crystal	space group	case	functional	remark	result	measured
trigonal In<sub>3</sub>GaTeSe<sub>3</sub>	P3m1, no. 156	neutral O interstitial (O<sub>i</sub>), 32-atom cell	HSE06@PBE	-	computed largest energy gap near the Fermi level 1.083 eV; computed highest occupied to lowest unoccupied eigenvalue gap 1.083 eV	-
trigonal Ga<sub>4</sub>TeSe<sub>3</sub>	P3m1, no. 156	-	LDA	-	computed largest energy gap near the Fermi level 0.260 eV; computed highest occupied to lowest unoccupied eigenvalue gap 0.260 eV	-
Al2GaInP4	#156	-	HSE06	-	computed largest energy gap near the Fermi level 2.043 eV; computed highest occupied to lowest unoccupied eigenvalue gap 2.043 eV	-
monoclinic Ge<sub>5</sub>SiN<sub>8</sub>	Pm, no. 6	neutral Ge vacancy (V<sub>Ge</sub>) (site 5 of 5), 28-atom cell	HSE06	-	computed largest energy gap near the Fermi level 1.514 eV; computed highest occupied to lowest unoccupied eigenvalue gap 0.000 eV; total spin magnetic moment of the cell 4 μ_B; maximum local spin moment 0.794 μ_B	-
B3As2Sb	P3m1	-	PBEsol	-	computed largest energy gap near the Fermi level 0.602 eV; computed highest occupied to lowest unoccupied eigenvalue gap 0.602 eV	-
rhombohedral AgTaO<sub>3</sub>	R-3c, no. 167	Ti-on-Ta substitution (Ti<sub>Ta</sub>), 1 in 8	r²SCANh	-	computed largest energy gap near the Fermi level 2.584 eV; computed highest occupied to lowest unoccupied eigenvalue gap 0.000 eV; total spin magnetic moment of the cell 1 μ_B; maximum local spin moment 0.076 μ_B	-
rhombohedral YSc<sub>2</sub>In<sub>2</sub>N<sub>5</sub>	R3m, no. 160	Zr-on-Sc substitution (Zr<sub>Sc</sub>) (site 1 of 2), 16.7% Zr	optB88-vdW	-	computed largest energy gap near the Fermi level 0.681 eV; computed highest occupied to lowest unoccupied eigenvalue gap 0.000 eV	-
orthorhombic K<sub>2</sub>SnO<sub>3</sub>	Pnma, no. 62	-	HSE06	-	computed largest energy gap near the Fermi level 3.887 eV; computed highest occupied to lowest unoccupied eigenvalue gap 3.887 eV	-
trigonal ZrTiS<sub>4</sub>	P-3m1, no. 164	neutral interstitial S (S<sub>i</sub>), under +1% of biaxial strain in the (0001) plane, 24-atom cell	HSE06	-	computed largest energy gap near the Fermi level 1.209 eV; computed highest occupied to lowest unoccupied eigenvalue gap 1.209 eV	-
YAl2N3	P-3m1	neutral Al-on-Y antisite, 24-atom cell	HSE06@PBE	-	computed largest energy gap near the Fermi level 2.426 eV; computed highest occupied to lowest unoccupied eigenvalue gap 2.426 eV	-
tetragonal Sr<sub>2</sub>TiSnO<sub>6</sub>	I4/m, no. 87	-	PBE	-	computed largest energy gap near the Fermi level 3.007 eV; computed highest occupied to lowest unoccupied eigenvalue gap 3.007 eV	-
hexagonal WSSe	P-6m2, no. 187	-	HSE06@PBE	-	computed largest energy gap near the Fermi level 1.322 eV; computed highest occupied to lowest unoccupied eigenvalue gap 1.322 eV	WSSe (P3m1): optical gap = 1.9 eV (film, 1 layer, 0 K, photoluminescence)
AlPSe4	C2	-	r2SCAN	-	computed largest energy gap near the Fermi level 1.607 eV; computed highest occupied to lowest unoccupied eigenvalue gap 1.607 eV	-
cubic SnSi<sub>3</sub>C<sub>4</sub>	P-43m, no. 215	neutral Si-on-C antisite (Si<sub>C</sub>), 64-atom cell	PBEsol	-	computed largest energy gap near the Fermi level 1.004 eV; computed highest occupied to lowest unoccupied eigenvalue gap 1.004 eV	-
rhombohedral YSc<sub>2</sub>InN<sub>4</sub>	R-3m, no. 166	neutral In vacancy (V<sub>In</sub>), 32-atom cell	HSE06	doubtful: the moment doesn't fit the electron count, so bands are partly filled on this k-mesh	computed largest energy gap near the Fermi level 1.451 eV; computed highest occupied to lowest unoccupied eigenvalue gap 0.000 eV; total spin magnetic moment of the cell 2 μ_B; maximum local spin moment 0.214 μ_B	-
monoclinic ScAlN<sub>2</sub>	Cm, no. 8	Si-on-Al substitution (Si<sub>Al</sub>) (site 1 of 2), 1 in 9	LDA	-	computed largest energy gap near the Fermi level 1.787 eV; computed highest occupied to lowest unoccupied eigenvalue gap 0.000 eV	-
GeSi7	Pm	-	rev-vdW-DF2	-	computed largest energy gap near the Fermi level 0.514 eV; computed highest occupied to lowest unoccupied eigenvalue gap 0.514 eV	-
ZnSiN2	P3m1	neutral N vacancy (next to 1 Si), under -0.75% of biaxial strain in the (0001) plane (on the ordered crystal's own axes), 36-atom cell	PBEsol	-	computed largest energy gap near the Fermi level 0.486 eV; computed highest occupied to lowest unoccupied eigenvalue gap 0.000 eV	-
2H-WSe<sub>2</sub>	-	neutral Se vacancy (V<sub>Se</sub>), 24-atom cell	r²SCANh	-	computed largest energy gap near the Fermi level 1.112 eV; computed highest occupied to lowest unoccupied eigenvalue gap 1.112 eV	undoped WSe2 (2H, P63/mmc): band gap = 1.2 eV
W2S3Se	P3m1	under +1% of biaxial strain in the (0001) plane	HSE06	-	computed largest energy gap near the Fermi level 1.356 eV; computed highest occupied to lowest unoccupied eigenvalue gap 1.356 eV	-
trigonal B<sub>3</sub>PSb<sub>2</sub>	P3m1, no. 156	Te-on-Sb substitution (Te<sub>Sb</sub>) (site 1 of 2), under +1% of biaxial strain in the (0001) plane ({111} on the underlying cubic axes), 1 in 8	r²SCAN+rVV10	-	computed largest energy gap near the Fermi level 0.671 eV; computed highest occupied to lowest unoccupied eigenvalue gap 0.000 eV	-
rhombohedral Ca<sub>2</sub>Pt<sub>3</sub>O<sub>8</sub>	R-3m, no. 166	neutral Ca vacancy (V<sub>Ca</sub>), 26-atom cell	LDA	doubtful: the moment doesn't fit the electron count, so bands are partly filled on this k-mesh	computed largest energy gap near the Fermi level 0.786 eV; computed highest occupied to lowest unoccupied eigenvalue gap 0.000 eV	-
WMoSSe3	Cm	-	r²SCAN+D3(BJ)	-	computed largest energy gap near the Fermi level 0.927 eV; computed highest occupied to lowest unoccupied eigenvalue gap 0.927 eV	-
monoclinic Al<sub>2</sub>AsSb	Cm, no. 8	neutral As vacancy (V<sub>As</sub>) (site 2 of 2), 32-atom cell	PBE	-	computed largest energy gap near the Fermi level 0.279 eV; computed highest occupied to lowest unoccupied eigenvalue gap 0.000 eV	-
monoclinic Mg<sub>2</sub>BeCd<sub>2</sub>Te<sub>5</sub>	Cm, no. 8	Sb-on-Te substitution (Sb<sub>Te</sub>) (site 3 of 5), 1 in 15	LDA	-	computed largest energy gap near the Fermi level 1.037 eV; computed highest occupied to lowest unoccupied eigenvalue gap 0.000 eV	-
trigonal CaZnO<sub>2</sub>	P3m1, no. 156	Cu-on-Ca substitution (Cu<sub>Ca</sub>) (site 1 of 3), 1 in 12	r2SCAN	-	computed largest energy gap near the Fermi level 0.907 eV; computed highest occupied to lowest unoccupied eigenvalue gap 0.000 eV	-
rhombohedral BaTiO<sub>3</sub>	R3m, no. 160	neutral Ti vacancy (V<sub>Ti</sub>), 35-atom cell	PBEsol	-	computed largest energy gap near the Fermi level 2.448 eV; computed highest occupied to lowest unoccupied eigenvalue gap 0.000 eV	undoped BaTiO3 (tetragonal, P4mm): band gap = 3.3 eV
normal spinel MgAl<sub>2</sub>O<sub>4</sub>	-	neutral Mg vacancy (V<sub>Mg</sub>), 28-atom cell	PBE0	-	computed largest energy gap near the Fermi level 5.007 eV; computed highest occupied to lowest unoccupied eigenvalue gap 1.926 eV; total spin magnetic moment of the cell 2 μ_B; maximum local spin moment 0.428 μ_B	-
tetragonal In<sub>5</sub>GaP<sub>6</sub>	P-4m2, no. 115	neutral P vacancy (V<sub>P</sub>) (site 1 of 3), 24-atom cell	LDA	-	computed largest energy gap near the Fermi level 0.316 eV; computed highest occupied to lowest unoccupied eigenvalue gap 0.000 eV	-
wurtzite GaN	P63mc	Si substituting for Ga, 5.56% Si	PBEsol	-	computed largest energy gap near the Fermi level 1.897 eV; computed highest occupied to lowest unoccupied eigenvalue gap 0.000 eV	undoped GaN (2H, P63mc): band gap = 3.4 eV
W4PS5Se2	P3m1	close pair	LDA	-	computed largest energy gap near the Fermi level 0.269 eV; computed highest occupied to lowest unoccupied eigenvalue gap 0.000 eV	-
rhombohedral MgZnO<sub>2</sub>	R-3m, no. 166	neutral Zn vacancy (V<sub>Zn</sub>), under -1.5% of biaxial strain in the (0001) plane ({111} on the underlying cubic axes), 28-atom cell	HSE06+D3(BJ)-ATM	-	computed largest energy gap near the Fermi level 4.497 eV; computed highest occupied to lowest unoccupied eigenvalue gap 0.000 eV; total spin magnetic moment of the cell 2 μ_B; maximum local spin moment 0.201 μ_B	MgZnO2 (alloy, P63mc): band gap = 4.5 eV (film)